Simulation summary

Within LDA, Be-Si co-doped wurtzite AlN with 12.5% Be and 12.5% Si on the cation sites (stress-free, one quasi-random Al36Be6Si6N48 cell) (remark: not checked against measurements) is found to have a cell parameter a of 3.037 Å and a c-axis lattice constant of 4.868 Å.
Within r²SCAN, hexagonal VSi2 is found to have a unit-cell edge length a of 4.530 Å and a c lattice constant of 6.326 Å. In the lab, it shows a = 4.57, c = 6.37 Å (C40).
Within r²SCAN, polar o-ZrO2 with 6.25% of the cations replaced by Sc and 1.56% of the O sites left vacant as compensation ((111) film at -1% biaxial strain, one quasi-random Zr30Sc2O63 cell) (remark: not checked against measurements) is found to have a cell parameter a of 5.249 Å, a lattice parameter b of 5.048 Å and a c-axis lattice constant of 5.100 Å.
ReAl6 [Cmcm] (axes b < a < c) was studied in r²SCAN, where its unit-cell edge length a equals 7.590 Å, its b equals 6.573 Å and its c lattice constant equals 8.999 Å.
Sr-Ge co-doped wurtzite GaN with 25% Sr and 25% Ge on the cation sites (stress-free, one quasi-random Ga24Sr12Ge12N48 cell) was studied in PBEsol (remark: not checked against measurements), where its cell parameter a equals 3.390 Å and its c-axis lattice constant equals 5.356 Å.
the polar Pca2₁ phase of HfO2 with 6.25 cat.% Ti ((001) film at -3% biaxial strain, one quasi-random Hf30Ti2O64 cell) was studied in PBEsol (remark: not checked against measurements), where its cell parameter a equals 5.062 Å, its lattice parameter b equals 4.849 Å and its c-axis lattice constant equals 5.132 Å.
polar o-HfO2 with 6.25% of the cations replaced by Er and 1.56% of the O sites left vacant as compensation ((111) film at +2% biaxial strain, one quasi-random Hf30Er2O63 cell) was studied in r²SCAN (remark: not checked against measurements), where its cell parameter a equals 5.304 Å, its lattice parameter b equals 5.089 Å and its c-axis lattice constant equals 5.120 Å.
Within r2SCAN+rVV10, a (111)-oriented rock-salt MgO/BeO superlattice (1 and 1 cation planes in turn, stress-free, space group R32, pseudocubic axes a ≤ b ≤ c) (remark: not checked against measurements; the rock-salt cell is probably only metastable; the structure is a saddle, not a minimum) is found to have a lattice parameter along the a axis of 3.969 Å, a b of 3.969 Å, a c lattice parameter of 3.969 Å, a unit-cell volume per formula unit (V/Z) of 15.62 Å^3 and a maximum deviation of the cell angles from 90° of 0.6 degrees.
rock-salt Zn0.67Mg0.33O doped with 8.33 at.% Sr (cation basis) (stress-free, one quasi-random Zn28Mg16Sr4O48 cell) was studied in r²SCAN (remark: not checked against measurements), where its cell parameter a equals 4.340 Å.
rock salt AlN with Zn on 8.33% of the cation sites and Si on 8.33% of the cation sites (stress-free, one quasi-random Al40Zn4Si4N48 cell) was studied in LDA (remark: not checked against measurements), where its cell parameter a equals 4.021 Å.
(Mg, O)-codoped zb-Al0.67Sc0.33N (Mg on 8.33% of cation sites, O on 8.33% of anion sites) (stress-free, one quasi-random Al28Sc16Mg4N44O4 cell) was studied in r2SCAN+rVV10 (remark: not checked against measurements), where its cell parameter a equals 4.550 Å.
Within r²SCAN, Au4Zr [Pnma] (axes b < a < c) is found to have a unit-cell edge length a of 5.072 Å, a b of 4.926 Å and a c lattice constant of 14.462 Å. Experimentally, Au4Zr (Pnma) has a = 5.006, b = 4.845, c = 14.294 Å (on the paper's own axes).
Within LDA, zb-GaN:Dy with Dy on 25% of cation sites (stress-free, one quasi-random Ga36Dy12N48 cell) (remark: not checked against measurements) is found to have a cell parameter a of 4.634 Å.
layered hexagonal (held flat) AlN with Zn on 8.33% of the cation sites and Si on 8.33% of the cation sites (clamped to the wurtzite phase's (0001) plane at +2% biaxial strain, one quasi-random Al40Zn4Si4N48 cell) was studied in LDA (remark: not checked against measurements), where its cell parameter a equals 3.146 Å and its c-axis lattice constant equals 4.310 Å.
Within LDA, wurtzite Al0.75Sc0.25N with 8.33% Y on the cation sublattice ((0001) film at +3% biaxial strain, one quasi-random Al32Sc12Y4N48 cell) (remark: not checked against measurements) is found to have a cell parameter a of 3.364 Å and a c-axis lattice constant of 4.744 Å.
polar orthorhombic ZrO2 (space group Pca2_1) with 6.25% of the cations replaced by La and 3.12% by W (stress-free, one quasi-random Zr29La2WO64 cell) was studied in PBEsol (remark: not checked against measurements), where its cell parameter a equals 5.284 Å, its lattice parameter b equals 5.091 Å and its c-axis lattice constant equals 5.107 Å.